First-principles data

According to DFT (LDA), AlCu<sub>2</sub>Ir (space group R3m, no. 160) (at a pressure of 2.5 GPa) has an average volume per atom of 12 A^3/atom.
According to DFT-PBE, Tl-2201 (Ba<sub>2</sub>CuO<sub>6</sub>Tl<sub>2</sub>) (space group I4/mmm, no. 139) (biaxial ε<sub>∥</sub> = -1.5%, (100) plane) has an average volume per atom of 16 A^3/atom. Measurements on unstrained Ba2CuO6Tl2 (Cmce) find a volume of 15.87 Å³/atom (diffraction).